Calculated properties

| formula | symmetry | system | theory | calculated smallest direct gap [eV] | measured |
|---|---|---|---|---|---|
| 14H-SiC | - | -1.6% uniaxial strain parallel to [1-100] | r²SCAN+D3(BJ) | 3.298 | unstrained SiC (cubic, F-43m): smallest direct gap 6.0 eV (300 K) |
| GeSb2Te4 | #160 | - | r²SCAN+rVV10 | 0.276 | - |
| HfZrO4 | P-4m2 | -1.6% uniaxial strain along [110] | GW (G0W0@PBE) | 5.925 | - |
| ordered PbS0.5Se0.5 | - | 2D slab, in-plane strain: +1%, biaxial | r²SCAN | 1.734 | - |
| strontium sulfide (SrS2) | #140 | - | PBEsol | 1.821 | - |
| cubic TiO2 | #225 | at a pressure of 6 GPa | HSE06 | 3.401 | TiO2 (anatase, I41/amd) at ambient pressure: smallest direct gap 3.98 eV (experiment quoted from earlier work) |
| WMoTe4 | P-3m1 | -0.75% biaxial strain in the (0001) plane | rev-vdW-DF2 | 0.978 | - |
| lithium bismuth oxide (LiBiO3) | #167 | biaxially strained by -3% in the (0001) plane | PBE | 0.975 | unstrained LiBiO3 (Pccn): optical gap 1.7 eV (diffuse reflectance) |